Simulation summary

## NbW2S6, nanosheet, uniaxial Δa/a0 = +1.2%, with a the shortest lattice vector
DFT-PBE results
density of states within about 0.2 eV of the Fermi level: 0.317 states/eV per atom
energy relative to the unstrained cell: 1.637 meV/atom
uniaxial stress, positive in tension: 1.452 N/m

## Au2NiAg in F-43m
DFT-r2SCAN results
mean Fermi velocity: 5.916 10⁵ m/s

## YCuOS in Pmm2, +2.4% (001) biaxial strain, out-of-plane dimension fixed
DFT-PBEsol results
remark: without LO-TO splitting
highest zone-center phonon frequency: 413 cm⁻¹

## ZnSn3O4 in Pmm2
PBE+D3(BJ) results
calculated smallest direct gap: 1.719 eV

## V6AsN2 in P312
PET-OMAD-S (machine-learned potential) results
remark: without LO-TO splitting
highest zone-center phonon frequency: 657 cm⁻¹

## NbSe2, nanosheet, +1.5% in-plane uniaxial strain perpendicular to the shortest lattice vector, other dimensions fixed
MACE-MPA-0 (machine-learned potential) results
lowest optical phonon at the zone centre (negative if imaginary): 110.0 cm⁻¹

## Nb2V2CN3 in Cmmm
PET-MAD-S 1.6 (machine-learned potential) results
shear modulus (Hill average): 119.7 GPa
Young's modulus (Hill average): 314.5 GPa
Poisson's ratio (Hill average): 0.314
longitudinal speed of sound in a polycrystal: 7.868 km/s
transverse speed of sound in a polycrystal: 4.100 km/s
elastic Debye temperature: 634.8 K

## M'-YTaO4, +1% (100) biaxial strain, out-of-plane dimension fixed
DFT-PBEsol results
hole mass (harmonic mean over directions): 1.905 m_e
energy relative to the unstrained cell: 2.273 meV/atom
mean in-plane stress, positive in tension: 3.311 GPa

## AgCuSn2 in P-3m1
PW91 results
density of states within about 0.2 eV of the Fermi level: 0.361 states/eV per atom
mean Fermi velocity: 10.21 10⁵ m/s

## PdNi3 in Cmmm
DFT-PBE results
lattice constant a: 5.150 Å
lattice constant b: 7.203 Å
lattice constant c: 2.620 Å
density: 9.653 g/cm³
mean distance to the nearest neighbour: 2.572 Å
shortest distance from Ni to its first shell of neighbours: 2.572 Å

## Mo3ReS4Se4 in P3m1
GFN1-xTB (tight binding) results
remark: doubtful: it relaxed to a cell whose proportions differ from the given one's by over 8%; without LO-TO splitting
highest zone-center phonon frequency: 367 cm⁻¹

## Li2CO3 in C2/m
DFT-PBE results
lowest optical phonon at the zone centre (negative if imaginary): -129.8 cm⁻¹
mean electronic relative permittivity: 2.581
long-wavelength refractive index (mean over directions): 1.607
measured: Li2CO3 (monoclinic, C2/c): refractive index 1.43 (at 589 nm, lower of two listed values)

## face-centered cubic Co, AFM, alternating (001) planes
DFT-PBE results
volume: 10.3 Å³ per atom
measured: Co (Fm-3m): volume 11.17 Å³/atom (diffraction)

## L12 Pt3Sn in Pm-3m, ε_biax = -2.25% in the (110) plane
PW91 results
lowest optical phonon at the zone centre (negative if imaginary): 65.70 cm⁻¹

## Fe5Co6Pt in Pmmm, strained +1.8% in shear between [100] and [001]
DFT (LDA) results
net magnetic moment: 1.89 μB per atom

## BaSrTi2O6 in I4mm, +2.4% (001) biaxial strain, out-of-plane dimension fixed
DFT-PBEsol results
energy relative to the unstrained cell: 16.78 meV/atom
mean in-plane stress, positive in tension: 8.950 GPa

## TaSn in P6_3/mmc
optB88-vdW results
calculated band gap: 0.00 eV

## ordered Hf0.5Ti0.5N in C2/m, ε_biax = +2.4% in the (001) plane
PW91 results
density of states within about 0.2 eV of the Fermi level: 0.446 states/eV per atom

## ZrNiC2 in Pnma
DFT-PBE results
largest spin moment on one atom: 0.000 μB

## L12 TaCo3
DFT-r2SCAN results
density of states within about 0.2 eV of the Fermi level: 0.688 states/eV per atom
mean Fermi velocity: 2.993 10⁵ m/s

## WS2, nanosheet, biaxial in-plane strain ε = +0.5%
GFN1-xTB (tight binding) results
energy relative to the unstrained cell: 0.636 meV/atom
mean in-plane stress, positive in tension: 0.680 N/m

## GaBAs2 in R3m, +2% (10-10) biaxial strain, out-of-plane dimension fixed
CHGNet 0.3.0 (machine-learned potential) results
energy relative to the unstrained cell: 7.318 meV/atom
mean in-plane stress, positive in tension: 2.991 GPa

## ordered In0.75Ga0.25Sb in R3m
DFT-PBEsol results
density of states within about 0.2 eV of the Fermi level: 0.044 states/eV per atom

## W2SSeTe2 in P3m1, ε_biax = +1.5% in the (0001) plane
DFT (LDA) results
remark: doubtful: the gap is so narrow that the bands may be inverted
mean electron effective mass: 0.57 electron masses